MACE-MPA-0 (machine-learned potential) run on AlCuPt₂ [P4/mmm, tetragonal], +2.4% uniaxial strain along [001] finished: volume = 14.2 Å³/atom
rigid-ion Morse (force field) run on BaO₆SrTiZr [F-43m, cubic], -0.8% biaxial strain in the (001) plane finished: volume = 13.3 Å³/atom
LDA run on tetragonal SrHfO3 [I4/mcm] finished: calculated smallest direct gap = 4.016 eV [observed: SrHfO3 (Pnma): band gap = 6.1 eV (film, spectroscopic ellipsometry)]
PBE run on Li₂NbO₆Ta [R3, rhombohedral], +2.25% biaxial strain in the (11-20) plane finished: hole mass (harmonic mean over directions) = 1.914 m_e
LDA run on BiSSbTe₂ [R3m, rhombohedral], +2% biaxial strain in the (0001) plane, other dimensions held (remark: doubtful: the gap is so narrow that the bands may be inverted) finished: hole mass (harmonic mean over directions) = 0.079 m_e
PBE+D3(BJ) run on PbSeTeZn [R3m, rhombohedral] finished: lowest optical phonon at the zone centre (negative if imaginary) = 22.68 cm⁻¹
PBE+D4 run on hexagonal Ag2O [P-3m1], -2% uniaxial strain along [11-20] finished: density of states at the Fermi level = 0.689 states/eV per atom, mean Fermi velocity = 3.606 10⁵ m/s, energy relative to the unstrained cell = 1.000 meV/atom, uniaxial stress, positive in tension = -1.135 GPa
PBE run on SiO2 [I4/mmm], +1% biaxial strain in the (001) plane finished: energy relative to the unstrained cell = 1.749 meV/atom, mean in-plane stress, positive in tension = 1.658 GPa
EAM (force field) run on CoNiAl4 [R-3m] finished: volume = 16.9 Å³/atom
PET-OMAD-S (machine-learned potential) run on MgO₂Zn [I4₁/amd, tetragonal], +0.5% uniaxial strain along [100] finished: energy relative to the unstrained cell = 0.145 meV/atom, uniaxial stress, positive in tension = 0.956 GPa
PBE run on AlInO₃ [R3c, rhombohedral] finished: lowest optical phonon at the zone centre (negative if imaginary) = 140.6 cm⁻¹, mean electronic relative permittivity = 4.227, long-wavelength refractive index (mean over directions) = 2.056, birefringence (extraordinary less ordinary index) = -0.066
PET-OMAD-S (machine-learned potential) run on Al₂InSb₃ [P3m1, trigonal] finished: elastic constant C44 = 21.65 GPa, Poisson's ratio (Hill average) = 0.271, Vickers hardness (empirical estimate) = 3.796 GPa, longitudinal speed of sound in a polycrystal = 4.083 km/s, transverse speed of sound in a polycrystal = 2.290 km/s, elastic Debye temperature = 242.0 K
PBE run on O₃TiV [Pm-3m, cubic], at 4 GPa finished: magnetic moment = 0.60 μB/atom
PBE run on ZrTi3O8 [C222], +1.2% shear strain between [100] and [010] (remark: doubtful: the cells may differ in a second way, such as a distortion that only some of them made, so their differences needn't come from the stated change) finished: hole mass (harmonic mean over directions) = 2.608 m_e, energy relative to the unstrained cell = 0.128 meV/atom, shear stress = 0.406 GPa
PBEsol run on La₂O₂Se (lanthanum oxyselenide) [P-3m1, trigonal], -0.5% biaxial strain in the (10-10) plane (remark: doubtful) finished: electron effective mass = 0.85 m_e
PBE run on In5P2As3 [Imm2] finished: lowest optical phonon at the zone centre (negative if imaginary) = 45.10 cm⁻¹